Li2O (Fm-3m): calculated and measured properties

C12: calculated: PBE 17.98 GPa; PBE+D3 24.9 GPa; rVV10 19.9 GPa; LDA 26.63 GPa; PBEsol 21.61 GPa; PET-OMAD-S+D3(BJ) (machine-learned potential) 26.45 GPa; HSE06 22.5 GPa; B3LYP 20.6 GPa; r2SCANh 22.7 GPa; PBE0 22.4 GPa; optB88-vdW 20.1 GPa; RPBE 14.2 GPa; BEEF-vdW 21.6 GPa; r2SCAN 21.3 GPa | experiment: 25 GPa; 21.5 GPa (300 K, inelastic neutron scattering)
Band gap: calculated: HISS 7.54 eV; GW (G0W0@r2SCAN) 8.17 eV; PBEsol+SOC 4.86 eV; GW (G0W0@PBE) 7.34 eV; r2SCAN 5.75 eV; GW (G0W0@HSE06) 8.64 eV; mBJ 7.51 eV; PBE 4.98 eV; HSE06 6.65 eV; PBE0 7.39 eV; MS2 5.26 eV; LDA 4.93 eV; PBEsol 4.88 eV; DD-r2SCANH, on the r2SCAN structure 8.83 eV | experiment: 6.6 eV (optical gap, optical absorption); 8.0 eV
Young's modulus: calculated: r2SCAN+rVV10 179 GPa; vdW-DF2 161 GPa; r2SCANh 181 GPa; revPBE+D3 192 GPa; PBEsol 167.2 GPa; LDA 185.9 GPa; PBE0 176 GPa; LAK 173 GPa; vdW-DF-cx 160 GPa; HSE06 176 GPa; AM05 161 GPa; PBE 158.8 GPa; rev-vdW-DF2 166 GPa; r2SCAN 177 GPa | experiment: 140 GPa (ceramic)